Computed values

With r2SCAN+D3(BJ), we obtain for an Al6P5Sb(100) slab (C2, #5) (17.7 Å thick film) a calculated bandgap of 1.11 eV.
With GW (G0W0@r2SCAN), we obtain for Mg substituting for Zn in chalcopyrite ZnGeP2 (I-42d) (1 in 8) a calculated largest spacing between adjacent energy levels near the Fermi level of 1.702 eV and a calculated HOMO-LUMO gap of 1.702 eV. As measured, undoped ZnGeP2 (I-42d) has a band gap of 2.0 eV (single crystal, absorption edge and electroreflectance).
With DFT (PBEsol), we obtain for SrMgZn (P4/nmm, #129) a bulk modulus K of 31 GPa.
With HSEsol+SOC, we obtain for CaLaPdAu (F-43m) a calculated bandgap of 0.00 eV.
Calculations on Ga substituting for In in MgInAlTe4 (I-4) (1 in 5) with DFT-LDA (remark: doubtful: it includes the strain energy of another functional's geometry) yield a ΔE_sub of 0.05 eV.
With mBEEF, we obtain for a nitrogen substitutional on oxygen (3-fold site) in LiH3O2 (C2/m, #12) (1 in every 16 substituted) a net μ_spin per cell of 1 μB and a largest single-site spin moment (m_max) of 0.327 μB.
With r2SCAN meta-GGA, we obtain for TaNbCr3Ni (P2/m, #10) (remark: doubtful: the cells may be in different spin or electronic states, so their differences needn't come from the stated change) a volume per atom of 13.4 Å³/atom.
Calculations on ordered Sc2SiTe0.75Se0.25 (R-3m, #166) with vdW-DF3-opt1 (remark: doubtful: it includes the strain energy of another functional's geometry) yield an E_mix (ref. Sc2SiTe and Sc2SiSe, both R-3m) of 12.58 meV per atom.
Calculations on an AgHg2InS4(010) slab (Cm, #8) (8.2 Å thick film) with PET-MAD-S 1.6+D3(BJ) (machine-learned potential) yield a surface energy σ of 0.39 J m⁻².
Calculations on a Sc5ZrN6(010) slab (C2/m, #12) (4.8 Å thick film) with r2SCAN meta-GGA yield an electronic density of states near the Fermi level (within about 0.2 eV) of 0.237 states/eV per atom.
Calculations on an yttrium substitutional on magnesium in MgVO2 (C2/m, #12) (1 in every 8 substituted) with r2SCAN meta-GGA yield a net μ_spin per cell of 0.919 μB and a largest single-site spin moment (m_max) of 2.308 μB.
With r2SCAN meta-GGA, we obtain for a Sc2Hf3N4(10-11) slab (P-3m1, #164) (10.8 Å thick film) an electronic density of states near the Fermi level (within about 0.2 eV) of 0.316 states/eV per atom.